Computed values

Task: estimate the DFT (r2SCAN) result for chalcopyrite zinc germanium arsenide (remark: without LO-TO splitting).
Answer: maximum zone-center phonon frequency (no LO-TO splitting) 272 cm^-1
In the lab, it shows a highest zone-centre phonon of 276 cm⁻¹ (room-temperature micro-Raman).

Q: What does DFT (PBEsol) give for the magnesium copper phosphide MgCu$_4$P$_2$ (space group P4$_2$/mnm) (ε$_{biax}$ = -2.4% in the (001) plane) (remark: without LO-TO splitting)?
A: The maximum zone-center phonon frequency (no LO-TO splitting) is 383 cm^-1.

Task: estimate the DFT (PBEsol) result for the lead cadmium telluride PbCd$_2$Te$_3$ (space group Pmn2$_1$) (remark: without LO-TO splitting).
Answer: maximum zone-center phonon frequency (no LO-TO splitting) 157 cm^-1

Q: What does EAM (force field) give for TaW2Ti (space group Pm) (remark: without LO-TO splitting)?
A: The maximum zone-center phonon frequency (no LO-TO splitting) is 275 cm^-1.

Q: What does DFT (r2SCAN) give for ordered Mg$_{0.4}$Cd$_{0.6}$S (space group R3m) ((0001)-plane biaxial strain: +1.5%, cell clamped out of plane) (remark: without LO-TO splitting)?
A: The maximum zone-center phonon frequency (no LO-TO splitting) is 380 cm^-1.

Q: What does DFT (r2SCAN) give for Mg2CdZn2O5 (space group R3m) (remark: without LO-TO splitting)?
A: The maximum zone-center phonon frequency (no LO-TO splitting) is 629 cm^-1.

Task: estimate the DFT (PBEsol) result for the lanthanum zirconium nitride LaZrN$_2$ (space group R$\bar{3}$m) (remark: without LO-TO splitting).
Answer: maximum zone-center phonon frequency (no LO-TO splitting) 535 cm^-1

Task: estimate the DFT (PBEsol) result for intermetallic Au$_3$Cu$_5$ (space group Cmmm) (ε$_{biax}$ = +2.4% in the (001) plane) (remark: without LO-TO splitting).
Answer: maximum zone-center phonon frequency (no LO-TO splitting) 211 cm^-1